DFT results

With r2SCAN, we obtain for BaCaBeSb2 [Cmc21] (at 1.5 GPa) a volume per atom of 29.1 Å3/atom.
With PBEsol, we obtain for AgCl6Cs2Rh [P-3m1, trigonal] (biaxial ε_∥ = +2%, (10-10) plane) a volume per atom of 29.5 Å3/atom.
With PET-OMAD-S (machine-learned potential), we obtain for Ge3SiO8 [Pmmm] a volume per atom of 9.0 Å3/atom.
With PBEsol, we obtain for BiCuSn [F-43m, cubic] (P = 3 GPa) a volume per atom of 22.8 Å3/atom.
With rSCAN, we obtain for MgAu2Sn [P4/mmm] a volume per atom of 19.3 Å3/atom.
With HSE06, we obtain for BaRhSi3 [Fmm2, orthorhombic] a volume per atom of 19.1 Å3/atom.
With PBEsol, we obtain for Pb2Ag2SeTeF2 [P4mm] a volume per atom of 20.7 Å3/atom.
With r2SCAN-L, we obtain for GaAlB2N4 [R3m] (at 3 GPa) a volume per atom of 8.3 Å3/atom.
Calculations on AlGePt6 [I-42m, tetragonal] with PBEsol yield a volume per atom of 14.8 Å3/atom.
Calculations on BaMg2Zn2 [C2/m, monoclinic] with PBEsol yield a volume per atom of 26.0 Å3/atom.
With r2SCAN+rVV10, we obtain for ZrMnCoGe [F-43m] (-1.5% biaxial strain in the (001) plane) a volume per atom of 13.1 Å3/atom.
With r2SCAN+D3(BJ)-ATM+SOC, we obtain for MoTa4Ti [C2/m, monoclinic] a volume per atom of 17.3 Å3/atom.
With r2SCAN+SOC, we obtain for KInS [P21/m] (+2% biaxial strain in the (001) plane) a volume per atom of 31.3 Å3/atom.
With MS2, we obtain for TaHfWMo [F-43m] a volume per atom of 17.0 Å3/atom.
Calculations on CoFeP2Pd2 [P-4m2, tetragonal] with PET-OMat-S (machine-learned potential) yield a volume per atom of 12.8 Å3/atom.
As measured, CaB2O4 (Pccn) has a volume of 10.35 Å³/atom (diffraction). Calculations on calcium metaborate [Cccm, orthorhombic] with B3LYP yield a volume per atom of 9.9 Å3/atom.
Calculations on Ag2LaMgZn2 [P-3m1, trigonal] with HSE06 yield a volume per atom of 21.4 Å3/atom.
With SevenNet-l3i5 (machine-learned potential), we obtain for Al3Bi2P [P3m1, trigonal] a volume per atom of 28.4 Å3/atom.
Calculations on InAl3PAs3 [P3m1] with PBEsol yield a volume per atom of 23.4 Å3/atom.
Calculations on BAl3N2As2 [P3m1] with LDA yield a volume per atom of 14.0 Å3/atom.
With HSE12s, we obtain for HgCd3O4 [Pmmm] a volume per atom of 13.2 Å3/atom.
Calculations on CuGa2Hf [P4/mmm, tetragonal] with r2SCAN+D3(BJ)-ATM yield a volume per atom of 15.4 Å3/atom.
Experiment gives AgAlO2 (P63/mmc) a volume of 11.09 Å³/atom (diffraction). With PET-OMAD-S (machine-learned potential), we obtain for delafossite AgAlO2 [R-3m] a volume per atom of 11.0 Å3/atom.
With PET-MAD-S 1.6 (machine-learned potential), we obtain for AgLuSSe [R-3m, rhombohedral] a volume per atom of 22.4 Å3/atom.